First-principles data

* rock-salt ScN: HSE V/N 11.3 Å³/atom [expt.: volume 10.94 Å³/atom (diffraction)]
* double perovskite Ca3WO6, +2.4% equibiaxial strain in (100): r²SCAN V/N 13.2 Å³/atom [expt.: unstrained Ca3WO6 (P21/c): volume 12.91 Å³/atom (diffraction)]
* NaAlPH in P63mc: GGA-PBEsol calculated minimum direct band gap 2.861 eV
* monoclinic Pb3Se2Te in P21/m, #11: HSE calculated band-gap energy 0.96 eV
* monoclinic Zr3TiP2Te4 in Pm, #6: HSE06+D3(BJ) calculated band-gap energy 0.00 eV
* B8 BaO: HSE calculated minimum direct band gap 3.721 eV [expt.: BaO (NaCl type, Fm-3m): smallest direct gap 3.98 eV (single crystal, 2 K, direct gap at X point)]
* tetragonal LuSeF in P4/nmm, #129: DD-PBE0 calculated band-gap energy 2.09 eV
* CoFeSb in P4/nmm: HSE magnetization M 1.56 Bohr magnetons per atom
* zircon-type ScVO4 in I41/amd, #141: PET-OMAD-S+D3(BJ) (machine-learned potential) orientation-averaged phonon thermal conductivity at 300 K 4.230 W m⁻¹ K⁻¹, lattice thermal conductivity κ⊥ (normal to c) at 300 K 4.113 W m⁻¹ K⁻¹, κph ∥ c at 300 K 4.463 W m⁻¹ K⁻¹, isotropic average of the lattice thermal conductivity tensor at 300 K in the absence of isotopic disorder 4.234 W m⁻¹ K⁻¹
* hexagonal Zr3Ti3Al2Si in P-62m, #189: GGA-PBEsol bulk modulus B 122 GPa
* cubic AgSn2 in Fm-3m, #225, +1.6% equibiaxial strain in (111): vdW-DF D(E) averaged from about 0.2 eV below to about 0.2 eV above EF 0.584 states/eV per atom, mean magnitude of the group velocity on the Fermi surface 9.325 10⁵ m/s, mean biaxial stress (tension positive) -0.156 GPa
* monoclinic Mg3Hg2O5 in C2/m, #12: PET-OMat-S (machine-learned potential) (remark: without LO-TO splitting) maximum zone-center phonon frequency (no LO-TO splitting) 496 cm-1
* monoclinic ScInN2 in C2/m, #12, [001] axis strained uniaxially by +1.2%: GGA-PBEsol calculated band-gap energy 1.41 eV
* Al6N5P in P31m: PET-MAD-S 1.6+D3(BJ) (machine-learned potential) lowest zone-centre optic mode frequency (negative when imaginary) 214.7 cm-1, orientation-averaged phonon thermal conductivity at 300 K 74.24 W m⁻¹ K⁻¹, lattice thermal conductivity κ⊥ (normal to c) at 300 K 72.91 W m⁻¹ K⁻¹, κph ∥ c at 300 K 76.91 W m⁻¹ K⁻¹, isotropic average of the lattice thermal conductivity tensor at 300 K in the absence of isotopic disorder 74.27 W m⁻¹ K⁻¹
* cubic Mg3Ca in Fm-3m, #225: optB88-vdW V/N 25.6 Å³/atom
* LaAlPAs in Cm: HSE calculated minimum direct band gap 0.679 eV
* orthorhombic Ti4CN3 in Pmmm, #47: r²SCAN elastic-constant Debye temperature TD 966.9 K
* trigonal Hg4Se3Te in P3m1, #156: r²SCAN calculated density 7.802 g/cc, average nearest-neighbor distance 2.698 Å, unit cell dimension a 4.441 Å, lattice constant c 14.54 Å, mean distance between the mercury site and the 4 closest atoms 2.723 Å
* orthorhombic TaRuZnNi in Pmmm, #47: GGA-PBEsol bulk modulus B 225 GPa
* cubic BNbO4 in F-43m, #216, (001)-plane biaxial strain: +2%, cell clamped out of plane: HSEsol calculated minimum direct band gap 6.017 eV
* monoclinic Y6SbAs3Se2 in C2, #5: PET-OMat-S (machine-learned potential) V/N 25.4 Å³/atom
* tetragonal OF2 in I41/amd, #141: PBEsol+D3 V/N 14.3 Å³/atom
* orthorhombic LaGaOTe2 in Pca21, #29: r²SCAN V/N 25.6 Å³/atom
* hexagonal Ta2Nb2VN5 in P-6m2, #187: PET-OMat-S (machine-learned potential) formation enthalpy -1.15 eV per atom